Simulation summary

[PET-MAD-S 1.6 (machine-learned potential)] 14H-SiC, +0.8% uniaxial strain along [11-20]: average volume per atom = 10.4 Å³ per atom; vs observed: unstrained SiC (P3m1): volume 10.35 Å³/atom (diffraction)
[PET-OMat-S+D3(BJ) (machine-learned potential)] tetragonal Ba1 Br1 Cu2 P1 in I4mm: ΔH_f = -0.77 eV per atom
[GGA-PBEsol] rhombohedral ordered Zn₀.₅Cd₀.₅Se in R3m: average volume per atom = 25.2 Å³ per atom
[rev-vdW-DF2] trigonal C1 Pb1 S1 Sn1 in P3m1: average volume per atom = 23.8 Å³ per atom
[DFT-LDA] rhombohedral F4 La1 Rb1 in R-3m, +1.6% biaxial strain in the (0001) plane: ε_⊥ (normal to the (0001) plane) = -1.459 %
[DFT-LDA] In5N2As3 in C2: average volume per atom = 21.8 Å³ per atom
[HSE] CuPt-ordered GaP₀.₅As₀.₅, +2.4% uniaxial strain along [0001]: calculated smallest valence-to-conduction band gap at the same k-point = 1.422 eV; vs observed: GaP0.5As0.5 (alloy, F-43m): smallest direct gap 2.04 eV (polycrystal, 1e+17 carriers per cm³, 300 K, electroreflectance)
[r²SCAN] rorisite (CaFCl) in P4/nmm, +3.6% biaxial strain in the (100) plane, other dimensions held: m_e* = 0.72 mₑ
[r²SCAN] orthorhombic O3 Pb1 Sn1 in Amm2 (remark: doubtful: it includes the strain energy of another functional's geometry): ΔH_f = -1.57 eV per atom
[SevenNet-l3i5 (machine-learned potential)] SiGeN2O in P21: average volume per atom = 13.1 Å³ per atom
[GGA-PBEsol] orthorhombic C4 Ru1 Sc3 in Immm, -1% biaxial strain in the (001) plane: lattice constant a = 3.250 angstrom, cell parameter along the b axis = 4.420 angstrom, c-axis length = 12.34 angstrom, mass density = 5.321 g cm⁻³, average nearest-neighbor distance = 1.867 angstrom, shortest C–neighbor distance in the first coordination shell = 1.424 angstrom; vs observed: C4 Ru1 Sc3 (Immm): a = 3.311, b = 4.489, c = 12.385 Å (293 K, diffraction, on the paper's own axes)
[HSE06@PBE] rhombohedral ordered LiTa₀.₅Nb₀.₅O₃ in R3, +2% biaxial strain in the (0001) plane: calculated smallest valence-to-conduction band gap at the same k-point = 5.973 eV